{"formula": "ZnCd2Mg3Se6", "sg": "#156", "xc": "MN12-SX", "calculated widest gap near the Fermi level [eV]": 2.133, "calculated gap between filled and empty levels [eV]": 2.133}
{"formula": "2H β-CuCNS", "xc": "AM05+U", "calculated widest gap near the Fermi level [eV]": 2.595, "calculated gap between filled and empty levels [eV]": 2.595, "expt.": "band gap 3.6 eV"}
{"formula": "Al2B5N7", "sg": "#5", "xc": "HSE06", "calculated widest gap near the Fermi level [eV]": 4.958, "calculated gap between filled and empty levels [eV]": 4.958}
{"formula": "Al3B2P3As2", "sg": "R3m", "case": "neutral Al-on-B antisite (next to 1 P), 70-atom cell", "xc": "LDA", "calculated widest gap near the Fermi level [eV]": 0.532, "calculated gap between filled and empty levels [eV]": 0.532}
{"formula": "Mg3BN3", "sg": "#176", "case": "neutral B(N), 28 atoms/cell", "xc": "rMS-RPBEl", "calculated widest gap near the Fermi level [eV]": 0.557, "calculated gap between filled and empty levels [eV]": 0.557}
{"formula": "VAg2AsO6", "sg": "#2", "case": "Ti(V), on 1 of 4 sublattice sites", "xc": "HSE06", "calculated widest gap near the Fermi level [eV]": 2.007, "calculated gap between filled and empty levels [eV]": 1.236, "net spin moment of the cell [μB]": 1, "largest spin moment on one atom [μB]": 0.424}
{"formula": "β-NaFeO2-type MgSiN2", "case": "Ni(Si), on 1 of 8 sublattice sites", "xc": "PBEsol", "calculated widest gap near the Fermi level [eV]": 2.463, "calculated gap between filled and empty levels [eV]": 0.218, "expt.": "undoped MgSiN2 (wurtzite-type superstructure, orthorhombic, Pna21): band gap 5.6 eV (powder, X-ray absorption and emission spectroscopy)"}
{"formula": "InAs", "case": "Mn(In), 25% Mn doping", "xc": "HSE06", "calculated widest gap near the Fermi level [eV]": 0.295, "calculated gap between filled and empty levels [eV]": 0.000, "net spin moment of the cell [μB]": 4, "largest spin moment on one atom [μB]": 4.225, "expt.": "undoped InAs (F-43m): band gap 0.36 eV"}
{"formula": "Zn3HgSe4", "sg": "#31", "case": "Cd(Zn) (site 2 of 2), 16.7% Cd doping", "xc": "LDA+U", "calculated widest gap near the Fermi level [eV]": 0.461, "calculated gap between filled and empty levels [eV]": 0.461}
{"formula": "weberite-type InAg2MgF7", "case": "Cd(In), on 1 of 4 sublattice sites", "xc": "DD-r2SCANH", "calculated widest gap near the Fermi level [eV]": 3.242, "calculated gap between filled and empty levels [eV]": 2.291, "net spin moment of the cell [μB]": 1, "largest spin moment on one atom [μB]": 0.710}
{"formula": "AlInMg3O6", "sg": "#160", "case": "neutral Mg(i), 33 atoms/cell", "xc": "HSE06", "calculated widest gap near the Fermi level [eV]": 1.645, "calculated gap between filled and empty levels [eV]": 1.073}
{"formula": "LiCsSeO4", "sg": "#216", "case": "neutral V(Li), 56 atoms/cell", "xc": "PBEsol", "calculated widest gap near the Fermi level [eV]": 4.110, "calculated gap between filled and empty levels [eV]": 0.000}
{"formula": "Cd2AlBiO6", "sg": "R3", "case": "Ag substituting for Cd (site 2 of 2), 1 in 8", "xc": "HSE06", "remark": "doubtful", "calculated widest gap near the Fermi level [eV]": 1.169}
{"formula": "Cs4Ag2PBi", "sg": "Amm2", "case": "neutral Ag-on-Bi antisite, 32-atom cell", "xc": "GW (G₀W₀@r2SCAN)", "calculated widest gap near the Fermi level [eV]": 0.948, "calculated gap between filled and empty levels [eV]": 0.948}
{"formula": "Al3In5P5As3", "sg": "#156", "case": "Se(As) (site 1 of 3), on 1 of 9 sublattice sites", "xc": "HSE06", "calculated widest gap near the Fermi level [eV]": 1.046, "calculated gap between filled and empty levels [eV]": 0.000}
{"formula": "stannite-type SnCdCu2Te4", "xc": "r2SCANh", "remark": "doubtful", "calculated widest gap near the Fermi level [eV]": 0.680}
{"formula": "triclinic WCuO4", "sg": "#2", "case": "Se(W), on 1 of 4 sublattice sites", "xc": "HSE06", "remark": "not the ground state", "calculated widest gap near the Fermi level [eV]": 2.924, "calculated gap between filled and empty levels [eV]": 2.924, "net spin moment of the cell [μB]": 4, "largest spin moment on one atom [μB]": 0.793, "expt.": "undoped WCuO4 (P-1): band gap 2.3 eV"}
{"formula": "Zn3V2O8", "sg": "Cmce", "case": "Te substituting for Zn (site 1 of 2), 1 in 6", "xc": "N12", "calculated widest gap near the Fermi level [eV]": 1.793, "calculated gap between filled and empty levels [eV]": 0.000, "expt.": "undoped Zn3V2O8 (Cmce): band gap 2.96 eV (powder, UV-vis absorption edge with integrating sphere)"}
{"formula": "Ruddlesden–Popper Ti3Sr4O10", "case": "In(Sr) (9-fold site), 25% In doping", "xc": "HSE06", "calculated widest gap near the Fermi level [eV]": 1.769, "calculated gap between filled and empty levels [eV]": 0.000, "expt.": "Ti3Sr4O10 (I4/mmm): band gap 3.39 eV (film, 49.3 nm, in the basal plane, ellipsometry and reflectivity)"}
{"formula": "TiZrGe2O8", "sg": "#8", "case": "neutral H(i), 36 atoms/cell", "xc": "vdW-DF-cx", "remark": "doubtful: the moment doesn't fit the electron count, so bands are partly filled on this k-mesh", "calculated widest gap near the Fermi level [eV]": 2.930, "calculated gap between filled and empty levels [eV]": 0.000}
{"formula": "Ga6P4SbAs", "sg": "C222", "case": "neutral As-on-P antisite (site 2 of 2), 48-atom cell", "xc": "HSE06", "calculated widest gap near the Fermi level [eV]": 1.522, "calculated gap between filled and empty levels [eV]": 1.522}
{"formula": "ZrBaO3", "sg": "#140", "xc": "HSE06", "remark": "doubtful", "calculated widest gap near the Fermi level [eV]": 4.699, "calculated gap between filled and empty levels [eV]": 4.699, "expt.": "ZrBaO3 (perovskite, Pm-3m): band gap 5.0 eV (powder, optical spectroscopy)"}
{"formula": "La2MgSiO6", "sg": "#148", "case": "Sb(Si), on 1 of 4 sublattice sites", "xc": "HSE06", "calculated widest gap near the Fermi level [eV]": 5.386, "calculated gap between filled and empty levels [eV]": 0.000}
{"formula": "Zn2MgS3", "sg": "#119", "case": "As(S) (next to 4 Zn), 16.7% As doping", "xc": "TASK", "calculated widest gap near the Fermi level [eV]": 3.418, "calculated gap between filled and empty levels [eV]": 0.000}
{"formula": "alpha-Ta2SrO6", "xc": "MGGAC", "calculated widest gap near the Fermi level [eV]": 3.948, "calculated gap between filled and empty levels [eV]": 3.948, "expt.": "band gap 4.4 eV (orthorhombic)"}
{"formula": "MgGe2O5", "sg": "#15", "xc": "HSE06", "calculated widest gap near the Fermi level [eV]": 4.415, "calculated gap between filled and empty levels [eV]": 4.415}
{"formula": "Al7InN8", "sg": "#6", "xc": "HSE06", "calculated widest gap near the Fermi level [eV]": 4.001, "calculated gap between filled and empty levels [eV]": 4.001}
{"formula": "Sr3GeO5", "sg": "I4/mcm", "case": "In substituting for Ge, 1 in 4", "xc": "HSEsol", "calculated widest gap near the Fermi level [eV]": 3.791, "calculated gap between filled and empty levels [eV]": 0.000, "net spin moment of the cell [μB]": 1, "largest spin moment on one atom [μB]": 0.248}
{"formula": "AgCuHgGeTe4", "sg": "I-4", "xc": "HSE06", "calculated widest gap near the Fermi level [eV]": 0.311, "calculated gap between filled and empty levels [eV]": 0.311}
{"formula": "WAl3Sc3O12", "sg": "#146", "case": "neutral V(Al), 38 atoms/cell", "xc": "PBE0", "calculated widest gap near the Fermi level [eV]": 3.756, "calculated gap between filled and empty levels [eV]": 3.756, "net spin moment of the cell [μB]": 1, "largest spin moment on one atom [μB]": 0.697}
{"formula": "ZrSHBr", "case": "neutral V(Br) in a sheet, 48 atoms/cell", "xc": "PBEsol", "remark": "doubtful", "calculated widest gap near the Fermi level [eV]": 0.789}
{"formula": "TlScGeBr6", "sg": "#149", "case": "Pb(Tl), on 1 of 6 sublattice sites", "xc": "r2SCAN", "calculated widest gap near the Fermi level [eV]": 2.702, "calculated gap between filled and empty levels [eV]": 0.000}